Simulation summary

At the PBEsol level, AsBiNbTa (Pmm2) shows a volume per atom of 20 A^3/atom. According to MACE-MPA-0 (machine-learned potential), Cr2NiO6Sn (R3) has a volume per atom of 11 A^3/atom. At the rVV10 level, Hf2Se3Te3Ti (P3m1) (+4.5% uniaxial strain along [11-20]) shows a volume per atom of 28 A^3/atom. According to PBEsol, Pd5Zn (Cmmm) has a volume per atom of 14 A^3/atom. At the HISS level, HgS2Se2Zn3 (Pm) shows a volume per atom of 23 A^3/atom. According to PBEsol, ZnInGaSeS2Te (P1) has a volume per atom of 25 A^3/atom. At the HSE06 level, LiPbRhTi (F-43m) shows a volume per atom of 16 A^3/atom. At the PET-OMAD-S (machine-learned potential) level, C (Fd-3m) (-2.4% biaxial strain in the (110) plane) shows a volume per atom of 5 A^3/atom. As measured, unstrained C (Fd-3m) has a volume of 5.67 Å³/atom (283 K, diffraction). According to HSE06, MAX-phase CGeTi2 has a volume per atom of 13 A^3/atom. At the Stillinger-Weber (force field) level, SSeZn2 (C2) shows a volume per atom of 21 A^3/atom. At the r²SCAN+rVV10 level, Sc4AsSe3 (Cmmm) (+3% biaxial strain in the (001) plane) shows a volume per atom of 21 A^3/atom. At the HSE06 level, ZrTiAg (P4/mmm) shows a volume per atom of 19 A^3/atom. According to HSE06, WN (Pm-3m) (+2% biaxial strain in the (001) plane) has a volume per atom of 12 A^3/atom. In the lab, unstrained WN (P-6m2) shows a volume of 10.23 Å³/atom (diffraction). According to rev-vdW-DF2, Pb2Sn2SeTe3 (R3m) (-0.5% biaxial strain in the (0001) plane) has a volume per atom of 32 A^3/atom. At the HSE06 level, HfNiY (P4/nmm) shows a volume per atom of 22 A^3/atom. According to r2SCAN, Hf2N2Se (P-3m1) has a volume per atom of 15 A^3/atom. At the MS1 level, BaNa2La (P4/mmm) shows a volume per atom of 43 A^3/atom. According to r²SCAN+D3(BJ), FrPdSe2 (Cmcm) (remark: doubtful: it relaxed to a cell whose proportions differ from the given one's by over 8%) has a volume per atom of 39 A^3/atom. At the SCAN+rVV10 level, AuNbTi (P4/nmm) (at 4 GPa) shows a volume per atom of 17 A^3/atom. At the HSE06 level, CsNO2 (Cm) shows a volume per atom of 25 A^3/atom. At the PBEsol level, K2Na2SeTe (P4mm) shows a volume per atom of 31 A^3/atom. At the MACE-MPA-0 (machine-learned potential) level, KNaO4Sb2 (C2) shows a volume per atom of 19 A^3/atom. According to optB86b-vdW, AlCuNi (Imm2) has a volume per atom of 12 A^3/atom. According to MS-B86bl, Al4IrNi2Rh (Pmm2) has a volume per atom of 13 A^3/atom.